DFT results

crystal; space group; system; experiment; theory; mean atomic volume [Å³ per atom]
Mo5W4; #164; -; -; DFT (r2SCAN); 16
ilmenite-type ZnGeO3; -; -; -; DFT-PBEsol; 10
Ti3Cu4; #139; biaxial ε∥ = +2%, (001) plane; unstrained Ti3Cu4 (I4/mmm): volume 13.86 Å³/atom (diffraction); hybrid DFT (HSE06); 14
RbKPtC2; #156; -; -; DFT-PBEsol; 25
SrAuZn2Ga; #44; -; -; HSE12+SOC; 21
ScZn2SbO6; #146; -; -; r2SCAN+D3(BJ)-ATM; 11
Sn2Ge2S2TeSe; #6; -; -; r2SCAN+rVV10; 25
Ge3C; #160; uniaxial [11-20] strain of -2.25%; -; PET-OMat-S (machine-learned potential); 17